First-principles data

| compound | symmetry | system | functional | remark | result | expt. |
|---|---|---|---|---|---|---|
| cubic LuVO3 | Pm-3m | - | PBEsol+U | - | density of states within about 0.2 eV of the Fermi level 0.508 states/eV per atom | - |
| trigonal ordered Cd0.2Zn0.8S | P3m1 | biaxially strained by +1% in the (0001) plane | r²SCAN | - | strain normal to the (0001) plane -0.626 % | - |
| B1 aluminum nitride | - | - | PET-MAD-S 1.6 (machine-learned potential) | - | volume 8.2 Å³ per atom | AlN (P63mc): volume 10.43 Å³/atom (diffraction) |
| trigonal Pb2HgS2Te | P3m1 | - | PET-OMAD-S (machine-learned potential) | - | bulk modulus 24 GPa | - |
| LaInO2Se | P2/m | at 10 GPa | GGA-PBEsol | - | lattice constant a 4.926 Å; lattice constant b 3.396 Å; lattice constant c 5.415 Å; density 6.898 g/cm³; mean distance to the nearest neighbour 2.275 Å; mean distance from the La site to its 2 nearest neighbours 2.193 Å | - |
| tetragonal KMgYN2 | P-4m2 | 3 GPa | MACE-MPA-0 (machine-learned potential) | - | volume 19.9 Å³ per atom | - |
| monoclinic In5AlP6 | Cm | -3% strain applied along the [001] axis | PBE+D3 | - | electron effective mass 0.09 electron masses | - |
| AsGaY2N4 | Pm | - | MACE-MPA-0 (machine-learned potential) | - | lowest optical phonon at the zone centre (negative if imaginary) -39.94 cm⁻¹ | - |
| hexagonal magnesium sulphide | P6_3mc | 4.5 GPa | GGA-PBE | - | computed band gap 3.68 eV | - |
| Tl | P63/mmc | +0.5% biaxial strain in the (0001) plane | GGA-PBE | doubtful: the k-mesh, or the interpolation on it, may be too coarse | lattice constant c 5.541 Å; density 10.70 g/cm³; mean distance to the nearest neighbour 3.476 Å; shortest distance from Tl to its first shell of neighbours 3.476 Å; strain normal to the (0001) plane -0.302 % | unstrained Tl (hex, P63/mmc): density 11.85 g/cm³; unstrained Tl (hexagonal, P63/mmc): a = 3.46, c = 5.53 Å |
| monoclinic PdPt3Ge2Si2 | Pm | - | vdW-DF-cx | - | formation energy -0.53 eV per atom | - |
| trigonal Ge7C | P3m1 | - | LDA | - | volume 19.6 Å³ per atom | - |
| LaScGaN3 | I4mm | - | GGA-PBE | doubtful: it includes the strain energy of another functional's geometry | formation energy -0.87 eV per atom | - |
| berlinite aluminum orthophosphate | P3_221 | 20 GPa | HSE | - | computed band gap 8.20 eV | AlPO4 (phase not stated) at ambient pressure: optical gap 8.1 eV |
| monoclinic CoNiGeSi | P2_1/m | - | GGA-PBE | - | density of states within about 0.2 eV of the Fermi level 0.391 states/eV per atom | - |
| tetragonal Pb2HfSnO6 | P4/mmm | - | LDA | doubtful | hole mass (harmonic mean over directions) 1.666 m_e | - |